First-principles data

Formula; Space group; Case; expt.; Theory; Remark; Result
Ta₂MoPd; Fm3̄m, #225; -; -; r²SCAN; -; "electronic DOS in a window of about ±0.2 eV centered on the Fermi energy 1.014 states/eV per atom; average electron speed at the Fermi level 3.679 10⁵ m/s; directionally averaged bare plasma frequency 5.705 eV; ρ_0λ averaged over transport directions 6.833 10⁻¹⁶ Ω m²"
Ru₅Cu₃; Amm2, #38; -; -; r²SCAN; -; electronic DOS in a window of about ±0.2 eV centered on the Fermi energy 1.075 states/eV per atom
TaAu5; C2/m; -; -; r2SCAN-L; -; electronic DOS in a window of about ±0.2 eV centered on the Fermi energy 0.449 states/eV per atom
D03 Fe₃Ga; Fm3̄m, #225; -; ordered moment = 2.5 μB (for Fe); r2SCAN+SOC; -; "electronic DOS in a window of about ±0.2 eV centered on the Fermi energy 0.905 states/eV per atom; maximum atom-resolved spin moment 2.675 μB; max. abs. orbital moment on a single atom 0.075 μB"
RePd2; Cmcm; on the lattice of ReNi2; -; GGA-PBEsol; -; electronic DOS in a window of about ±0.2 eV centered on the Fermi energy 0.561 states/eV per atom
CaTiPd₂; P4/mmm, #123; in the unit cell of CaTiNi₂; -; MS-PBEl; -; electronic DOS in a window of about ±0.2 eV centered on the Fermi energy 0.710 states/eV per atom
Ti₆InSn; P6̄m2, #187; -; -; r²SCAN; -; electronic DOS in a window of about ±0.2 eV centered on the Fermi energy 0.815 states/eV per atom
Lu; P6₃/mmc, #194; +2% biaxial strain parallel to (112̄0); -; GGA-PBEsol; -; "electronic DOS in a window of about ±0.2 eV centered on the Fermi energy 1.726 states/eV per atom; average electron speed at the Fermi level 2.881 10⁵ m/s; directionally averaged bare plasma frequency 4.203 eV; ρ_0λ averaged over transport directions 9.659 10⁻¹⁶ Ω m²; strain energy per atom 7.475 meV/atom; average of the two in-plane principal stresses (tension taken as positive) 2.086 GPa"
Zr3Cu3SiGe2; P-62m; -; -; HSE; -; electronic DOS in a window of about ±0.2 eV centered on the Fermi energy 0.411 states/eV per atom
Ca₂MgNi₂; Immm, #71; -; -; vdW-DF-cx; -; electronic DOS in a window of about ±0.2 eV centered on the Fermi energy 0.489 states/eV per atom
Cr₂Pd; P4/nmm, #129; external pressure of 2 GPa; -; GGA-PBEsol; -; electronic DOS in a window of about ±0.2 eV centered on the Fermi energy 1.103 states/eV per atom
RhGa₂In; I4̄m2, #119; -; -; HSE; -; "electronic DOS in a window of about ±0.2 eV centered on the Fermi energy 0.494 states/eV per atom; average electron speed at the Fermi level 5.908 10⁵ m/s"
Pt₃Cd; Pm3̄m, #221; in the unit cell of Pt₃Ag; -; SCAN; -; electronic DOS in a window of about ±0.2 eV centered on the Fermi energy 0.874 states/eV per atom
IrNiCu; P3m1; on the lattice of CoNiCu; -; PBEsol+SOC; -; "electronic DOS in a window of about ±0.2 eV centered on the Fermi energy 1.050 states/eV per atom; maximum atom-resolved spin moment 0.378 μB; max. abs. orbital moment on a single atom 0.034 μB"
BaSbAs; Amm2, #38; -; -; r²SCAN; doubtful; electronic DOS in a window of about ±0.2 eV centered on the Fermi energy 0.271 states/eV per atom
Zr₅Cr; P4/mmm, #123; -; -; AM05; -; "electronic DOS in a window of about ±0.2 eV centered on the Fermi energy 1.460 states/eV per atom; spin polarisation of the electronic states near the Fermi level -23.56 %; maximum atom-resolved spin moment 2.035 μB"
Ti₄VIr₃; I4/mmm, #139; -; -; HISS; -; electronic DOS in a window of about ±0.2 eV centered on the Fermi energy 0.158 states/eV per atom
Rh3Cd2Sb; P-3m1; -; -; LDA; -; electronic DOS in a window of about ±0.2 eV centered on the Fermi energy 0.684 states/eV per atom
ScIr2Ga; Fm-3m; +2% biaxial strain in the (110) plane; -; GGA-PBEsol; -; "electronic DOS in a window of about ±0.2 eV centered on the Fermi energy 0.149 states/eV per atom; strain energy per atom 13.14 meV/atom; average of the two in-plane principal stresses (tension taken as positive) 6.768 GPa; average electron speed at the Fermi level 4.115 10⁵ m/s"
ReAlB₄; P6/mmm, #191; -; -; rVV10; -; electronic DOS in a window of about ±0.2 eV centered on the Fermi energy 0.336 states/eV per atom
NbRu₅; P6̄2m, #189; -; -; r²SCAN; -; "electronic DOS in a window of about ±0.2 eV centered on the Fermi energy 0.983 states/eV per atom; directionally averaged bare plasma frequency 5.185 eV; basal-plane Drude plasma energy ħω_p 4.834 eV; intraband plasma energy for polarisation parallel to the c axis 5.824 eV; ρ_0λ averaged over transport directions 7.424 10⁻¹⁶ Ω m²; basal-plane ρλ 8.314 10⁻¹⁶ Ω m²"
WIr₇; Fm3̄m, #225; -; -; HSEsol; -; "electronic DOS in a window of about ±0.2 eV centered on the Fermi energy 0.474 states/eV per atom; G_VRH 283.5 GPa; modulus of elasticity (Hill average) 694.1 GPa; elastic constant C11 718.3 GPa; elastic constant C12 269.7 GPa; elastic constant C44 331.6 GPa"
Zr₂PtAl₃; Cmmm, #65; -; -; TM; -; electronic DOS in a window of about ±0.2 eV centered on the Fermi energy 0.599 states/eV per atom
Co₈SnGe; C2/m, #12; -; -; r²SCAN; -; "electronic DOS in a window of about ±0.2 eV centered on the Fermi energy 0.666 states/eV per atom; spin polarisation of the electronic states near the Fermi level -45.69 %; maximum atom-resolved spin moment 1.782 μB"
omega-Ti; -; -; -; AM05; doubtful: the average over energy may be far from the value at the Fermi level itself, and can even change the other way; electronic DOS in a window of about ±0.2 eV centered on the Fermi energy 1.002 states/eV per atom
Sn2Hg2SeTe3; R3m; -; -; LDA; -; electronic DOS in a window of about ±0.2 eV centered on the Fermi energy 0.360 states/eV per atom
Ta₂P₃; P6̄m2, #187; in the unit cell of Mo₂P₃; -; HSE; -; electronic DOS in a window of about ±0.2 eV centered on the Fermi energy 0.434 states/eV per atom
Ti₄NiAg; Cmmm, #65; in the unit cell of Ti₄PdAg; -; HSE; -; electronic DOS in a window of about ±0.2 eV centered on the Fermi energy 0.427 states/eV per atom
NbMo2Se2Te4; P3m1; -4.5% biaxial strain in the (0001) plane, other dimensions held; -; LDA; -; electronic DOS in a window of about ±0.2 eV centered on the Fermi energy 0.390 states/eV per atom
Ti3NbNi2; P4/mmm; -; -; WC; -; electronic DOS in a window of about ±0.2 eV centered on the Fermi energy 1.280 states/eV per atom
ZrAgGa₂; P4/mmm, #123; external pressure of 4.5 GPa; -; HSE; -; "electronic DOS in a window of about ±0.2 eV centered on the Fermi energy 0.267 states/eV per atom; average electron speed at the Fermi level 8.016 10⁵ m/s"
SrCdZnSi2; I-4m2; -; -; HSE12s; -; electronic DOS in a window of about ±0.2 eV centered on the Fermi energy 0.130 states/eV per atom